Computed values

Hf5Se6Te4 (Cm), sheet, 1 layer by HSE12s → computed smallest direct gap 0.513 eV
(010)-oriented InGaN2 surface (Pmc21, No. 26), 11.6 Å thick by BEEF-vdW → computed smallest direct gap 0.581 eV; vs lab value: In0.5Ga0.5N (alloy, wurtzite, P63mc): band gap 1.75 eV (film, 295 K, optical absorption)
Ba2HgAsSb (P21/m, No. 11) by r²SCAN+SOC → computed smallest direct gap 0.454 eV
AgCrO3F (C2/m), sheet, 1 layer by HSEsol → computed smallest direct gap 3.335 eV, hole mass (harmonic mean over directions) 2.508 m_e
(100)-oriented YAgS2 surface (P2/m, No. 10), 19.4 Å thick by hybrid DFT (HSE06) → computed smallest direct gap 3.008 eV
(010)-oriented CdSnAsSb surface (Cc, No. 9), 9.0 Å thick by HSEsol → computed smallest direct gap 1.252 eV
(110)-oriented double perovskite CaHe2ZrF6 surface, 6.0 Å thick by HSE12 → computed smallest direct gap 9.422 eV
(100)-oriented Ga5P4Sb surface (I-4, No. 82), 8.8 Å thick by hybrid DFT (HSE06) → computed smallest direct gap 1.716 eV